| crystal | space group | case | observed | functional | remark | result |
|---|---|---|---|---|---|---|
| Sn₃MoS₈ | R3̄m, rhombohedral | (0001)-plane biaxial strain: -1.2% | - | DFT (r2SCAN) | - | density of states within about 0.4 eV of the Fermi energy 0.449 states/eV per atom; strain energy per atom 1.939 meV/atom; mean in-plane stress (negative in compression) -1.110 GPa |
| TiNb₄Ta₃C₄ | P3m1, trigonal | - | - | DFT (PBEsol) | - | density of states within about 0.4 eV of the Fermi energy 0.493 states/eV per atom |
| Mo₃P | I4̄2m, tetragonal | (001)-plane biaxial strain: +0.5% | - | DFT (PBE) | - | density of states within about 0.4 eV of the Fermi energy 0.720 states/eV per atom; strain energy per atom 0.872 meV/atom; mean in-plane stress (negative in compression) 2.062 GPa |
| ordered Ni₂Ge₀.₇₅Si₀.₂₅ | Pmm2, orthorhombic | uniaxially strained by +1.5% along [010], zero transverse strain | - | DFT (r2SCAN) | - | density of states within about 0.4 eV of the Fermi energy 0.538 states/eV per atom; strain energy per atom 2.345 meV/atom; uniaxial stress (tension positive) 4.387 GPa |
| Ni2AuSn | Fm-3m | - | - | DFT (PBE) | - | density of states within about 0.4 eV of the Fermi energy 0.581 states/eV per atom |
| Sn₂ZrNbO₈ | P4̄m2, tetragonal | - | - | DFT (r2SCAN) | doubtful | density of states within about 0.4 eV of the Fermi energy 0.252 states/eV per atom |
| SnHgAu₂ | P6̄m2, hexagonal | under 0.5 GPa pressure | - | DFT (PBE) | - | density of states within about 0.4 eV of the Fermi energy 0.357 states/eV per atom |
| V₄TiHfH₈ | I4̄, tetragonal | - | - | DFT (PBE) | - | density of states within about 0.4 eV of the Fermi energy 0.518 states/eV per atom |
| Sn₃Sb₂Te₆ | C2/m, monoclinic | (010)-plane biaxial strain: +1.5% | - | DFT (PBEsol) | - | density of states within about 0.4 eV of the Fermi energy 0.349 states/eV per atom; strain energy per atom 4.488 meV/atom; mean in-plane stress (negative in compression) 1.499 GPa |
| Ni2MnIn | P4/mmm | - | Ni2MnIn (Fm-3m): ordered moment = 3.7 μB (for Mn, 15 K, XMCD) | DFT (PBE) | - | density of states within about 0.4 eV of the Fermi energy 0.704 states/eV per atom; degree of spin polarisation around EF -20.92 %; largest atomic spin magnetic moment 3.501 μ_B |
| WTa₂C₃ | C2/m, monoclinic | +1% (001) biaxial strain, out-of-plane dimension fixed | - | DFT (PBEsol) | - | density of states within about 0.4 eV of the Fermi energy 0.370 states/eV per atom; strain energy per atom 5.499 meV/atom; mean in-plane stress (negative in compression) 8.054 GPa |
| Pt8Bi2Te | P4/mmm | at 4.5 GPa | - | DFT-LDA | - | density of states within about 0.4 eV of the Fermi energy 0.418 states/eV per atom |
| NbHf₃O₈ | I4̄2m, tetragonal | - | - | DFT (r2SCAN) | doubtful: the average over energy may be far from the value at the Fermi level itself, and can even change the other way | density of states within about 0.4 eV of the Fermi energy 0.332 states/eV per atom |
| Hf2Ti5N7 | Immm | - | - | rSCAN | - | density of states within about 0.4 eV of the Fermi energy 0.374 states/eV per atom |
| Mn₃Cd₂MgTe₆ | P4/mmm, tetragonal | under 1 GPa pressure | - | DFT (PBEsol) | - | density of states within about 0.4 eV of the Fermi energy 0.382 states/eV per atom; degree of spin polarisation around EF -5.80 %; largest atomic spin magnetic moment 4.083 μ_B |
| TiTaCN | Cm | - | - | DFT (PBE) | - | density of states within about 0.4 eV of the Fermi energy 0.335 states/eV per atom |
| CoGe₂ | Cmce, orthorhombic | (001)-plane biaxial strain: +0.5% | - | DFT (PBEsol) | - | density of states within about 0.4 eV of the Fermi energy 0.414 states/eV per atom; strain energy per atom 0.610 meV/atom; mean in-plane stress (negative in compression) 1.426 GPa |
| monoclinic Nb₆C₅ | C2/m, monoclinic | -2.4% uniaxial deformation along [100] | - | DFT (PBEsol) | - | density of states within about 0.4 eV of the Fermi energy 0.349 states/eV per atom |
| WTiSi2 | Pm | +1.6% uniaxial strain along [100], other dimensions held | - | DFT (PBEsol) | - | density of states within about 0.4 eV of the Fermi energy 0.571 states/eV per atom; strain energy per atom 4.505 meV/atom; uniaxial stress (tension positive) 6.381 GPa |
| MoTe2 | P21/m | -0.5% uniaxial strain along [010] | - | rev-vdW-DF2 | - | density of states within about 0.4 eV of the Fermi energy 0.381 states/eV per atom; strain energy per atom 0.184 meV/atom; uniaxial stress (tension positive) -0.359 GPa |
| scheelite-type CrYO₄ | - | (001)-plane biaxial strain: -2% | - | DFT (PBE) | - | density of states within about 0.4 eV of the Fermi energy 0.345 states/eV per atom; degree of spin polarisation around EF 96.75 %; largest atomic spin magnetic moment 0.756 μ_B; strain energy per atom 8.643 meV/atom; mean in-plane stress (negative in compression) -5.642 GPa |
| NiCo₃Si₈ | Pmmm, orthorhombic | - | - | DFT-LDA | doubtful: the average over energy may be far from the value at the Fermi level itself, and can even change the other way | density of states within about 0.4 eV of the Fermi energy 0.268 states/eV per atom |
| PdPtGeSi | Pm, monoclinic | - | - | DFT (r2SCAN) | - | density of states within about 0.4 eV of the Fermi energy 0.244 states/eV per atom |
| Al₁₂Mo | Im3̄, cubic | +0.75% [110]/[001] shear strain | - | DFT (PBEsol) | - | density of states within about 0.4 eV of the Fermi energy 0.321 states/eV per atom; strain energy per atom 0.143 meV/atom; τ_shear 0.399 GPa |
| Al₁₀CuTa | R3̄, rhombohedral | -2% uniaxial deformation along [0001] | - | DFT (PBEsol) | - | density of states within about 0.4 eV of the Fermi energy 0.404 states/eV per atom; strain energy per atom 3.245 meV/atom; uniaxial stress (tension positive) -3.451 GPa |
| NiCo₂RuSi₈ | Cm, monoclinic | - | - | DFT (PBE) | - | density of states within about 0.4 eV of the Fermi energy 0.365 states/eV per atom |
| Mn₃RuSe₈ | R3̄, rhombohedral | - | - | DFT (PBE) | - | density of states within about 0.4 eV of the Fermi energy 0.486 states/eV per atom; degree of spin polarisation around EF -84.38 %; largest atomic spin magnetic moment 1.190 μ_B |
| ordered W₀.₆Mo₀.₄Si₂ | Fmmm, orthorhombic | +3.6% [100]/[001] shear strain | - | SCAN | - | density of states within about 0.4 eV of the Fermi energy 0.103 states/eV per atom |
| ordered NiSi₀.₂₅Ge₀.₇₅ | Pmn2₁, orthorhombic | uniaxially strained by +3% along [001], zero transverse strain | - | vdW-DF-cx | - | density of states within about 0.4 eV of the Fermi energy 0.317 states/eV per atom |
| Ni₃Pd₂ | C2/m, monoclinic | spin polarisation off | - | PW91 | doubtful | density of states within about 0.4 eV of the Fermi energy 2.016 states/eV per atom |
| NbTaV₂O₈ | C2/m, monoclinic | - | - | DFT (PBEsol) | - | density of states within about 0.4 eV of the Fermi energy 0.527 states/eV per atom; degree of spin polarisation around EF 77.94 %; largest atomic spin magnetic moment 1.462 μ_B |
| Zr₄S₂Se₃Te₃ | P3m1, trigonal | - | - | DFT (PBE) | - | density of states within about 0.4 eV of the Fermi energy 0.437 states/eV per atom |